First-principles data

crystal	symmetry	system	experiment	method	volume [Å³ per atom]
V3NiO8	#8	-	-	r2SCAN+rVV10	11.1
GaNbO4 (gallium niobate)	#12	under uniaxial strain of +1.5% in the [100] direction	unstrained GaNbO4 (C2): volume 12.59 Å³/atom (diffraction)	PBEsol	12.5
VHg	#11	-	-	SCAN+rVV10	17.3
Sc6Sn2C	P-3m1	-	-	SevenNet-0 (machine-learned potential)	20.5
C3H12AlN	#160	-	-	PET-OMat-S+D3(BJ) (machine-learned potential)	9.3
ZnSnSeTe	#119	-	-	PBEsol	24.8
Mn3Co5Ni2	#156	-	-	PET-OMat-S (machine-learned potential)	10.7
C12H16NiO2S8	#2	pressurized to 4 GPa	C12H16NiO2S8 (P-1) at ambient pressure: volume 12.35 Å³/atom (150 K, diffraction)	HSE06+D3(BJ)	9.9
TaAlW2Mo2	#139	-	-	PET-OMat-S (machine-learned potential)	16.1
C6H8O4	#1	-	volume 9.21 Å³/atom (293 K, diffraction)	HSE06+D3	8.7
TiNi5As	#123	-	-	PBEsol	12.1
RbCaSbBr6	#163	-	-	AM05	39.7
Ca4Ag4Bi3Sb	#107	-	-	HSE06	26.8
ZrTiSn2Se2	P4mm	at 1 GPa	-	PBEsol	20.4
RuCo2IrRh2Al6	Pmm2	-	-	HSE06	12.5
MgZnCu2N	P4/mmm	-	-	r2SCAN	13.6